Simulation summary

Compound & Symmetry & System & Functional & Remark & Result & expt. \\
\hline
bismuth antimonate (BiSbO₄) & P2₁/c & -3% (001) biaxial strain & GGA-PBEsol & - & cell volume per atom 14.4 A^3/atom & unstrained BiSbO4 (C2/c): volume 12.86 Å³/atom (293 K, diffraction) \\
ordered Ti₀.₈Zr₀.₂N & R3̄m & - & PET-OMat-S (machine-learned potential) & - & C44 167.5 GPa; ν (Hill average) 0.263; vL (polycrystal) 8.910 km s⁻¹; polycrystalline transverse sound velocity 5.052 km s⁻¹; elastic Debye temperature θD 773.2 K & - \\
KLi₆Sc & R3̄m & - & GGA-PBEsol & - & theoretical density 0.961 g/cm³; mean nearest-neighbor separation 3.001 Å; cell length a 4.807 Å; c-axis length 32.55 Å; mean distance d_avg of the 8 nearest atoms from the K site 3.743 Å & - \\
Sr3Hf2TiO9 & P-3m1 & - & GGA-PBEsol & - & electron effective mass 0.64 m_0 & - \\
Eu₂ZnSe₃ & I4/mmm & - & GGA-PBE & - & cell volume per atom 26.7 A^3/atom & - \\
tungsten mononitride (WN) & P6₃/mmc & - & r2SCAN meta-GGA & - & ΔHf -0.30 eV/atom & WN (phase not stated): formation enthalpy -24 kJ/mol \\
Pb₂AlBiO₆ & Fm3̄m & - & DFT-LDA & - & calculated bandgap energy 0.00 eV & - \\
zirconium nitride (ZrN) & P6₃/mmc & NiAs-type input structure & GGA-PBEsol & - & cell volume per atom 12.3 A^3/atom & ZrN (Fm-3m): volume 11.99 Å³/atom (diffraction) \\
GaBPAs & P3m1 & -0.8% (0001) biaxial strain & r2SCAN meta-GGA & - & cell length a 3.554 Å; c-axis length 6.089 Å; theoretical density 4.648 g/cm³; mean nearest-neighbor separation 2.155 Å; shortest P nearest-neighbour distance 2.138 Å; longest P–X distance (X = first-shell neighbor) 2.335 Å & - \\
ScBN₂ & P3m1 & lattice fixed to that of AlBN₂ & GGA-PBEsol & - & calculated minimum vertical band gap 1.594 eV & - \\
lanthanum niobate (LaNbO₄) & P4̄m2 & - & r2SCAN meta-GGA & doubtful & electron effective mass 0.73 m_0 & - \\
ordered W₀.₅Mo₀.₅ & Cmmm & [001] axis strained by +1.6%, remaining dimensions unchanged & GGA-PBEsol & - & calculated bandgap energy 0.00 eV & - \\
SrCaMoWO₈ & I4̄ & +3% (001) biaxial strain & PET-MAD-S 1.6 (machine-learned potential) & - & E_strained − E_unstrained 10.98 meV/atom; average in-plane stress (tensile positive) 3.961 GPa & - \\
Pb2CuO2Br & R-3m & - & PBE+U & - & bulk modulus K 58 GPa & - \\
WMoO6 & Cmmm & - & GGA-PBEsol & - & ΔHf -2.07 eV/atom & - \\
ordered Sn₀.₁Si₀.₉ & I4̄ & - & GGA-PBEsol & - & bulk modulus K 86 GPa & - \\